First-principles data

DFT-r2SCAN predicts that a neutral Nb-site vacancy (next to 1 Ge, 7 Mo and 6 Nb) in monoclinic niobium molybdenum germanide (Nb₆Mo₅Ge) (space group C2/m, no. 12) (supercell size: 24 atoms) has a mean outward NN displacement Δr around the defect of -0.022 Å and a maximum host-atom displacement of 0.118 Å.
PET-OMAD-S (machine-learned potential) gives orthorhombic intermetallic Ba₈Cu₅AuZn₂ (space group Fmm2, no. 42) (remark: doubtful: it relaxed to a cell whose proportions differ from the given one's by over 8%) a formation energy of -0.08 eV per atom.
DFT-HSE06 gives monoclinic tantalum niobium oxide (TaNbO₅) (space group Cm, no. 8) (remark: doubtful: two programs disagree under PBEsol) a cell parameter a of 8.533 Å.
HISS predicts that hexagonal scandium silver telluride (Sc₆AgTe₂) (space group P6̄2m, no. 189) has a density of states N(E) averaged over approximately E_F ± 0.4 eV of 0.664 states/eV per atom.
DFT-PBEsol predicts that a film, in (110) orientation, of intermetallic ScPtGaAl (~12 Å thick, indexed on the ordered crystal's axes, outermost Sc replaced by Zr) has a density of states N(E) averaged over approximately E_F ± 0.2 eV of 0.557 states/eV per atom.
DFT-PBEsol gives tetragonal magnesium chromium telluride (MgCr₂Te₄) (space group I4₁/amd, no. 141) a theoretical max. energy gap near E_F of 0.236 eV and a theoretical HOMO-LUMO energy gap ΔE_HL of 0.236 eV.
DFT-r2SCAN gives Al on the Ge site (site 2 of 3) in monoclinic barium strontium germanide (BaSrGe₃) (space group C2/c, no. 15) (substitution level 1/18) an energy of substitution of -0.13 eV.
PBEsol+D4 predicts that a (112̄0) slab of trigonal lithium uranium nitride (Li₂UN₂) (space group P3̄m1, no. 164) (film 6.9 angstroms in thickness) has an electron work function of 2.45 eV.
DFT-HSE06 gives a neutral Pd-on-Pt antisite (next to 4 Pd, 6 Pt and 2 V) in monoclinic intermetallic VPt₄Pd₂ (space group C2/m, no. 12) (supercell size: 28 atoms) a density of states N(E) averaged over approximately E_F ± 0.4 eV of 0.683 states/eV per atom.
DFT-PBEsol predicts that a neutral Si-on-Al antisite in orthorhombic iron aluminum silicide (Fe₅Al₂Si) (space group Fmmm, no. 69) (supercell size: 32 atoms) (remark: doubtful: the average over energy may be far from the value at the Fermi level itself, and can even change the other way) has a density of states N(E) averaged over approximately E_F ± 0.4 eV of 0.797 states/eV per atom.
DFT-PBEsol gives a (1 0 0) slab of tetragonal Ag₂TeI₄ (space group I4/m, no. 87) (film 4.0 angstroms in thickness) a surface energy of 0.23 J m⁻².
HISS predicts that monoclinic ZrS₃ (zirconium trisulfide) (space group P2₁/m, no. 11) has a theoretical E_gap of 2.37 eV. Measurements on it find an optical gap of 2.08 eV (ZrSe3 type, single crystal, indirect exciton gap, E perpendicular to b, optical absorption).
DFT-r2SCAN gives Cd on the Al site in rhombohedral chromium aluminum fluoride (CrAlF₆) (space group R3̄, no. 148) (substitution level 1/4) a theoretical max. energy gap near E_F of 2.728 eV and a theoretical HOMO-LUMO energy gap ΔE_HL of 0.000 eV.
AM05 predicts that As on the O site (next to 1 Fe) in orthorhombic potassium sodium iron oxide (K₂NaFeO₃) (space group Cmme, no. 67) (substitution level 1/12) has a total spin magnetic moment of the cell of 1 μB and a maximum local spin moment of 3.567 μB.
OFR2 gives a neutral native Ga interstitial in tetragonal intermetallic Zr₄AuGa (space group P4/mcc, no. 124) (24-atom simulation cell, with respect to the elemental phases) (remark: doubtful: it includes the strain energy of another functional's geometry) an E_f of 1.05 eV.
optPBE-vdW predicts that Cr on the Ta site in orthorhombic TaTe₄ (tantalum tetratelluride) (space group Cccm, no. 66) (substitution level 1/8) (remark: doubtful: the moment doesn't fit the electron count, so bands are partly filled on this k-mesh) has a total spin magnetic moment of the cell of 1.172 μB and a maximum local spin moment of 1.023 μB.
PBEsol+D3 gives a (101̄0) slab of trigonal Cu₄Ca₂SiGe (space group P3̄m1, no. 164) (film 10.6 angstroms in thickness) (remark: doubtful: it includes the strain energy of another functional's geometry) a surface energy of 1.70 J m⁻².
BLYP predicts that tetragonal cesium rubidium palladium hydride (CsRbPdH₄) (space group P4̄n2, no. 118) has an average volume per atom of 25.1 Å³ per atom.
DFT-r2SCAN predicts that the (10-11) surface of Ni6ZnGa8 (space group R-3) (11.1 Å film) has an average distance from each atom to its closest neighbor of 2.376 Å, a film thickness (nucleus to nucleus) of 10.02 Å and a shortest interatomic distance of 2.309 Å.
DFT-PBEsol gives trigonal magnesium mercury zinc sulfide (Mg₂HgZnS₄) (space group P3m1, no. 156) (remark: without LO-TO splitting) a highest phonon wavenumber at q = 0 (without LO–TO splitting) of 377 cm⁻¹.
DFT (LDA) predicts that a film, in (110) orientation, of intermetallic V₂Ga (≈11 Å thick, Ga → Al substitution at the outermost Ga sites) has a density of states N(E) averaged over approximately E_F ± 0.2 eV of 1.221 states/eV per atom, a spin polarization near E_F of 1.50 % and a maximum local spin moment of 0.534 μB.
DFT-r2SCAN gives half-Heusler CdNaAs an average volume per atom of 23.4 Å³ per atom. As measured, CdNaAs (Pnma) has a volume of 22.71 Å³/atom (diffraction).
HSE12s gives a (0001) slab of rhombohedral CaZrO₃ (calcium zirconate) (space group R3̄, no. 148) (film 10.1 angstroms in thickness) an EA of 0.60 eV.
DFT-HSE06 predicts that Bi on the Ba site in cubic perovskite barium zirconate (substitution level 1/8) (remark: doubtful: the run may have ended in a false, metastable or unconverged electronic or spin state) has a theoretical max. energy gap near E_F of 4.728 eV, a theoretical HOMO-LUMO energy gap ΔE_HL of 0.000 eV, a total spin magnetic moment of the cell of 0.000 μB and a maximum local spin moment of 0.000 μB. In experiments on undoped BaZrO3 (cubic perovskite, Pm-3m), the band gap is 5.3 eV.
WC predicts that rhombohedral intermetallic Ni₃Au₂In₂ (space group R3̄m, no. 166) (remark: doubtful: it includes the strain energy of another functional's geometry) has a formation energy of -0.02 eV per atom.
r2SCAN+rVV10 predicts that a (1 1 0) slab of tetragonal intermetallic Mn₂FePdNi₂ (space group P4mm, no. 99) (film 3.9 angstroms in thickness) (remark: doubtful: it includes the strain energy of another functional's geometry) has a surface energy of 2.14 J m⁻².
DFT-PBEsol gives a neutral N-site vacancy (site 2 of 4) in triclinic AlGa₃N₂Sb₂ (space group P1, no. 1) (32-atom simulation cell, with respect to the elemental phases) an E_f of 1.49 eV.
DFT-PBEsol predicts that Zn substituting for Hg in Cd5HgSeTe5 (space group P3m1) (1 in 4) has an energy of substitution of -0.49 eV.
r2SCAN+D3(BJ)-ATM gives S substituting for Te in Zr6RuTe2 (space group P31m) (1 in 6) an energy of substitution of -0.72 eV.
MACE-MPA-0+D3(BJ) (machine-learned potential) gives the (010) surface of Na2ZrSe3 (space group C2/m) (6.0 Å film) a surface energy of 0.95 J m⁻².
HISS predicts that keatite (silica) has a theoretical max. energy gap near E_F of 8.659 eV and a theoretical HOMO-LUMO energy gap ΔE_HL of 8.659 eV. When SiO2 (quartz, P3121) is measured, the band gap is 9.0 eV (approximate).
DFT-HSE06 predicts that Ca4Ta4SO13 (space group Pmma) (far pair) has a closest separation of the S atom pair of 4.620 Å.